DFT results

PBE+D3(BJ) gives a substitutional silver impurity at the zinc site in Mg3O4Zn (Cmmm) (1 out of 4) a calculated widest gap near the Fermi level of 1.854 eV and a calculated gap between filled and empty levels of 0.000 eV.

DFT-LDA gives InN3ScY (Imm2) a calculated widest gap near the Fermi level of 1.081 eV and a calculated gap between filled and empty levels of 1.081 eV.

r2SCAN meta-GGA gives AsBrGa2 (R3m) (at a (0001) biaxial strain of -0.5%, indices referred to the ordered structure's axes) a calculated widest gap near the Fermi level of 1.373 eV and a calculated gap between filled and empty levels of 1.373 eV.

DFT (PBE) predicts that a substitutional selenium impurity at the iodine site (5-fold site) in CsCu2I3 (Cmcm) (1 out of 12) has a calculated widest gap near the Fermi level of 1.915 eV and a calculated gap between filled and empty levels of 0.128 eV.

PBE+D3 predicts that C5GeSi4 (Imm2) has a calculated widest gap near the Fermi level of 1.357 eV and a calculated gap between filled and empty levels of 1.357 eV.

DFT (PBE) predicts that a neutral oxygen vacancy (site 3 of 4) in zirconium titanate (Pc) (calculated in a cell of 24 atoms) has a calculated widest gap near the Fermi level of 2.140 eV and a calculated gap between filled and empty levels of 0.547 eV. As measured, undoped ZrTiO4 (alloy, Pbcn) has a band gap of 3.65 eV (diffuse reflectance at room temperature).

HSE06@PBE predicts that a neutral selenium vacancy in Cd2SeTe (P3m1) (calculated in a cell of 36 atoms) has a calculated widest gap near the Fermi level of 1.415 eV and a calculated gap between filled and empty levels of 1.415 eV.

r2SCAN+D3(BJ) gives a neutral interstitial hydrogen atom in zinc-blende tin carbide (calculated in a cell of 32 atoms) a calculated widest gap near the Fermi level of 1.003 eV and a calculated gap between filled and empty levels of 0.000 eV.